Simulation summary

## carbon dioxide (#136)
HSE06+D3 results
remark: doubtful: two programs disagree under rVV10
average volume per atom: 15.1 Å³ per atom
expt.: CO2 (Pa-3): volume = 14.82 Å³/atom (150 K, diffraction)

## Mg6TiO8 (#225), uniaxial strain ε = -1% along [001]
CAM-B3LYP results
remark: without LO-TO splitting
highest phonon wavenumber at q = 0 (without LO–TO splitting): 704 cm^-1

## Mo3Pt4Co (#35)
PBEsol results
minimum optical phonon frequency ω_min at the Γ point (imaginary modes negative): 83.66 cm^-1

## NbWAu8 (P4/m)
SCAN results
average volume per atom: 16.8 Å³ per atom

## Ti2PtSiGe (#26)
r2SCAN results
electronic density of states near the Fermi level (within about 0.4 eV): 0.604 states/eV per atom

## calcium selenite (#14)
evGW@r2SCAN results
theoretical direct band gap: 7.429 eV

## ZrMn6GaPb5 (P-6m2)
r2SCAN results
remark: not the ground state
net magnetic moment μ: 1.74 μ_B/atom

## ScIn2Se4 (#74), using the ScIn2S4 cell parameters
r2SCAN results
electronic density of states near the Fermi level (within about 0.4 eV): 0.357 states/eV per atom

## TiFe6Ge4Si2 (#191)
PBEsol results
remark: doubtful
D_calc: 7.467 g/cc
average nearest-neighbor distance ⟨d_NN⟩: 2.427 Å
lattice parameter a: 4.894 Å
c lattice constant: 7.823 Å
⟨d⟩ from the Ti site to its 20 NNs: 2.966 Å

## Na2PbI4 (Imma)
PBEsol results
bulk modulus B: 19 GPa

## C7H7ClN2S (#2), under 2 GPa pressure
HSE06+D3 results
remark: doubtful
CBM effective mass: 3.72 m₀

## B2 TiAu (#221)
MS0 results
remark: doubtful
net magnetic moment μ: 0.56 μ_B/atom

## ScPt2Pb (Cmcm)
HSE06 results
theoretical band gap E_g: 0.00 eV

## HgPb3S2SeTe (#107)
PBEsol results
average volume per atom: 27.7 Å³ per atom

## La2Y2In2O (#139)
r2SCAN results
electronic density of states near the Fermi level (within about 0.2 eV): 0.524 states/eV per atom
polycrystalline shear modulus in the Voigt-Reuss-Hill approximation: 37.43 GPa
Hill Young's modulus E_H: 93.47 GPa
C11: 121.4 GPa
C12: 47.20 GPa
C13: 31.32 GPa

## VPSe (Immm), +1.5% biaxial strain in the (001) plane
PET-OMat-S (machine-learned potential) results
average volume per atom: 15.6 Å³ per atom